Calculated properties

| Crystal | Symmetry | System | observed | Method | Result |
|---|---|---|---|---|---|
| Hf₂ZrC₃ | P1̄ | Sc incorporated on the Zr sublattice (Sc(Zr)), 1 in 4 | - | GGA-PBEsol | electronic DOS in a window of about ±0.4 eV centered on the Fermi energy 0.180 states/eV per atom |
| Mg₂Y | I4₁/amd | Zr incorporated on the Y sublattice (Zr(Y)), 1 in 8 | - | r2SCAN+SOC | electronic DOS in a window of about ±0.4 eV centered on the Fermi energy 0.864 states/eV per atom |
| ZrMnRh₂ | Fm3̄m | - | - | r²SCAN | electronic DOS in a window of about ±0.4 eV centered on the Fermi energy 0.373 states/eV per atom; spin polarization near E_F 4.91 %; highest spin moment of any atom 4.201 μB |
| Fe3GeTe2 | P63/mmc | - | ordered moment = 1.625 μB (for Fe, saturation moment per Fe at 0 K) | rVV10 | electronic DOS in a window of about ±0.4 eV centered on the Fermi energy 0.806 states/eV per atom; spin polarization near E_F -19.90 %; highest spin moment of any atom 2.474 μB |
| Sn4S3Se2Te3 | P3m1 | neutral Sn vacancy (site 2 of 4), 36-atom cell | - | HSE06+D3(BJ) | electronic DOS in a window of about ±0.4 eV centered on the Fermi energy 0.108 states/eV per atom |
| Mg2La3Ag | C2/m | Zr substituting for La (next to 4 Ag, 6 La and 4 Mg), 1 in 12 | - | r²SCAN | electronic DOS in a window of about ±0.4 eV centered on the Fermi energy 0.996 states/eV per atom |
| Nb14MoRh | P4/mmm | neutral Nb vacancy (site 1 of 5), 32-atom cell | - | HSE06 | electronic DOS in a window of about ±0.4 eV centered on the Fermi energy 0.918 states/eV per atom |
| AgCu2 | I4/mmm | neutral Cu vacancy, 27-atom cell | - | GGA-PBEsol | electronic DOS in a window of about ±0.4 eV centered on the Fermi energy 0.275 states/eV per atom |
| Au6GeBi2 | P-3 | - | - | HSE12s | electronic DOS in a window of about ±0.4 eV centered on the Fermi energy 0.285 states/eV per atom |
| Ba₂CaBiO₆ | R3̄ | Na incorporated on the Ca sublattice (Na(Ca)), 1 in 4 | - | vdW-DF2 | electronic DOS in a window of about ±0.4 eV centered on the Fermi energy 0.961 states/eV per atom |
| NbVP | P31m | W substituting for V, 1 in 9 | - | r2SCAN+rVV10 | electronic DOS in a window of about ±0.4 eV centered on the Fermi energy 0.513 states/eV per atom |
| SnGe4Si9 | R3m | neutral H interstitial, 42-atom cell | - | GGA-PBEsol | electronic DOS in a window of about ±0.4 eV centered on the Fermi energy 0.095 states/eV per atom |